| compound | symmetry | case | theory | remark | result | experiment |
|---|---|---|---|---|---|---|
| LuNaS2 | R-3m | As_{S} center, on 1 of 14 sublattice sites | WC | - | total spin moment per cell 0.999 μ_B; maximum local spin moment 0.494 μ_B | - |
| Bi2AgS3Br | P21/m | (010) surface plane, d_slab = 4.0 Å | HSE06@PBE | - | electron affinity χ 3.67 eV | - |
| IrRhO4 | Cmmm | (010) surface plane, d_slab = 6.4 Å | SevenNet-0 (machine-learned potential) | - | surface energy γ 0.84 J/m2 | - |
| Ca3GeO | Imma | - | HSEsol | - | theoretical E_gap 0.65 eV | band gap = 0.8 eV (powder, diffuse reflectance) |
| V2RuCoSi2 | Pmn21 | (100) surface, 7.4 Å film | RPBE | - | near-Fermi-level density of states (DOS, window half-width ≈ 0.2 eV) 0.816 states/eV per atom | - |
| Sn2Ni3Sb2 | C2/m | - | GGA-PBE | - | lattice parameter along the a axis 12.30 Å; unit-cell parameter b 4.078 Å; length of lattice vector c 5.394 Å; ρ 8.362 g/cm³; average nearest-neighbour interatomic distance 2.615 Å; cell angle beta (conventional cell) 105.3 ° | - |
| CuBiSeO | P4/nmm | - | GGA-PBEsol | - | theoretical widest band gap in the vicinity of the Fermi level 0.287 eV; theoretical HOMO-LUMO gap 0.287 eV | band gap = 0.8 eV (ZrCuSiAs type) |
| B19 AuTi | - | (110) surface plane, d_slab = 3.6 Å | GGA-PBEsol | - | WF 4.01 eV | - |
| ThCr2Si2-type SrCo2P2 | I4/mmm | - | DFT-LDA | - | magnetic moment 0.11 μB per atom | - |
| zinc-blende GaP | F-43m | (110) surface, 5.8 Å film | revPBE | doubtful: it includes the strain energy of another functional's geometry | surface energy γ 0.69 J/m2 | surface energy = 1.9 J/m² (zinc-blende, (110) face) |
| B1 LiCl | - | - | GGA-PBEsol | - | longitudinal sound velocity vl (polycrystalline) 5.546 km/s; polycrystalline transverse sound velocity 3.307 km/s; ΘD (elastic) 430.5 K | longitudinal speed of sound = 5.17 km/s (rock salt, 300 K, Hill average of single-crystal constants, ultrasonic pulse), transverse speed of sound = 3.06 km/s (at 298 K), Debye temperature = 422 K (calorimetric, low-temperature limit) |
| WCo2Ni2Si7 | R3m | Ga substituting for Si (next to 1 Co, 3 Ni, 3 Si and 3 W), 4.76% Ga | GGA-PBEsol | - | lattice parameter along the a axis 3.787 Å; length of lattice vector c 38.13 Å; average bond length at the dopant site (10 nearest neighbors) 2.616 Å; change in average atomic volume 0.382 % | - |